First-principles data

As measured, TmSb (Fm-3m) has a volume of 28.14 Å³/atom (diffraction). MACE-MPA-0 (machine-learned potential) predicts that TmSb [Fm-3m] has an average volume per atom of 28.9 Å³ per atom.

DFT (PBEsol) predicts that TiNbRu2 [P4/mmm] ([110] axis strained by -2.25%, remaining dimensions unchanged) has a density of states N(E) averaged over approximately E_F ± 0.2 eV of 0.749 states/eV per atom, an average electron speed at the Fermi level of 3.694 10⁵ m/s, a strain energy of 9.766 meV atom⁻¹ and a uniaxial stress σ (positive in tension) of -8.664 GPa.

DFT (PBE) gives ordered GeS0.5Se0.5 [R-3m] (remark: without LO-TO splitting) a highest phonon wavenumber at q = 0 (without LO–TO splitting) of 191 cm^-1.

DFT (PBEsol) gives BiNbAs2I2 [Imm2] (remark: doubtful: the average over energy may be far from the value at the Fermi level itself, and can even change the other way) a density of states N(E) averaged over approximately E_F ± 0.4 eV of 0.316 states/eV per atom.

optB88-vdW predicts that WMo2ReSe8 [Pmm2] ((010)-plane biaxial strain: +1%) has an average volume per atom of 21.6 Å³ per atom.

PBE+U gives MnP3O9 [Cc] an a-axis lattice constant of 11.55 Å, a unit-cell edge length b of 6.659 Å, a unit cell dimension c of 9.785 Å and a lattice angle β of the conventional cell of 91.70 °.

PET-OMat-S (machine-learned potential) predicts that BiNbO4 [Cmmm] has a bulk elastic modulus of 149 GPa.

HSEsol gives berthierite (FeSb2S4) a computed band-gap energy of 1.29 eV.

SCAN gives SrMg2P2 [P-3m1] (at the lattice parameters of SrMg2As2) an effective mass of electrons of 0.41 m_0.

rigid-ion Morse (force field) predicts that Ba2TiSnO6 [P4/mmm] ((100)-plane biaxial strain: -0.8%) has an average volume per atom of 13.3 Å³ per atom.

DFT (PBEsol) predicts that ZrMoCS [P-6m2] (+1% biaxial strain in the (0001) plane) has an average volume per atom of 14.1 Å³ per atom.

DFT (r2SCAN) predicts that CaZn3O4 [I-42m] (+1% strain applied along the [100] axis) has an effective mass of electrons of 0.28 m_0.

DFT (PBE) gives a 2D sheet of Au2SO4 a unit-cell edge length b of 11.32 Å, an average nearest-neighbour interatomic distance of 1.658 Å and a thickness d from the bottommost to the topmost atom of 1.822 Å.

DFT (PBEsol) predicts that ordered Ga0.5Al0.5Sb [R3m] (-1.5% strain applied along the [11-20] axis) has a strain energy of 1.701 meV atom⁻¹ and a uniaxial stress σ (positive in tension) of -1.232 GPa.

DFT (LDA) predicts that Cd3S2Se [C2] has a computed minimum direct band gap of 0.537 eV.

SevenNet-0 (machine-learned potential) predicts that WSiC2 [P-4m2] has an arithmetic mean of the Voigt and Reuss shear moduli of 45.34 GPa, a Hill Young's modulus E_H of 127.9 GPa, an elastic stiffness constant C11 of 377.5 GPa, an elastic stiffness constant C12 of 124.1 GPa, an elastic stiffness constant C13 of 212.6 GPa and an elastic stiffness constant C33 of 284.7 GPa.

DFT (PBEsol) gives SbAlO3 [R3m] an average volume per atom of 11.2 Å³ per atom.

PBE+D3(BJ) gives ordered ReSe1.5Te0.5 [P3m1] a density of states at the Fermi level of 0.819 states/eV per atom, a spin polarization near the Fermi level of 22.95 % and a highest spin moment of any atom of 0.262 μB.

DFT (LDA) gives SrMgSe2 [R-3m] (remark: doubtful) an effective mass of electrons of 0.16 m_0.

Experiment gives unstrained MgH2 (P42/mnm) a refractive index of 1.95 (at 589 nm, middle principal value). DFT (PBE) gives gamma-MgH2 ((001)-plane biaxial strain: +2%) a wavenumber of the lowest-lying optical phonon at the Brillouin zone centre (negative if imaginary) of 169.7 cm^-1, an average high-frequency dielectric constant of 4.002 and a static refractive index n(0) averaged over directions of 2.001.

PET-OMat-S (machine-learned potential) gives Mn6AlGe [P4/mmm] (remark: not the ground state; doubtful: it relaxed to a cell whose proportions differ from the given one's by over 8%) a bulk elastic modulus of 147 GPa.

DFT (PBEsol) gives Ga5AlP3Sb3 [R3] a formation energy per atom of -0.17 eV/atom.

Experimentally, unstrained Mn3Ga (tetragonal DO22, I4/mmm) has a band gap of 0 eV (a metal, no gap). DFT (PBEsol) predicts that cubic Mn3Ga [Fm-3m] (+1.5% strain applied along the [110] axis) has a computed band-gap energy of 0.00 eV.

DFT (PBEsol) predicts that Hf2ZrTiSi4 [Pm] ((001)-plane biaxial strain: +4.5%) has an average volume per atom of 17.2 Å³ per atom.

DFT (LDA) gives Ga3V3N8 [P-6] (remark: doubtful: it includes the strain energy of another functional's geometry) a formation energy per atom of -0.93 eV/atom.

SevenNet-l3i5 (machine-learned potential) gives HfSn3O8 [P2/m] an average volume per atom of 12.7 Å³ per atom.

DFT (PBEsol) predicts that BaCaPb2O6 [P4/mmm] has a density ρ of 7.482 g/cm³, an average nearest-neighbour interatomic distance of 2.292 Å, an a-axis lattice constant of 6.003 Å, a unit cell dimension c of 4.236 Å and an average Pb-site bond length (6 nearest neighbors) of 2.122 Å.

DFT (PBEsol) predicts that YAlBN3 [P3m1] has a computed minimum direct band gap of 2.112 eV.

MACE-MPA-0 (machine-learned potential) predicts that WO3 [Pm-3m] (+1.2% strain applied along the [111] axis) (remark: without LO-TO splitting) has a highest phonon wavenumber at q = 0 (without LO–TO splitting) of 583 cm^-1.

DFT (PBE) predicts that CoAgAl [I4mm] (-0.8% strain applied along the [001] axis) (remark: doubtful) has a density of states N(E) averaged over approximately E_F ± 0.2 eV of 0.489 states/eV per atom.

MACE-MPA-0 (machine-learned potential) predicts that YSc2GaN4 [C2/m] (-2.4% strain applied along the [001] axis) has a strain energy of 6.261 meV atom⁻¹ and a uniaxial stress σ (positive in tension) of -7.119 GPa.

DFT (PBEsol) predicts that GaAlO3 [R3] (+3% biaxial strain in the (0001) plane) has an a-axis lattice constant of 5.060 Å, a unit cell dimension c of 13.59 Å, a density ρ of 4.783 g/cm³, an average nearest-neighbour interatomic distance of 1.913 Å, a min. Al–1NN distance of 1.886 Å and a distance from aluminum to the furthest atom in its first coordination sphere of 2.036 Å.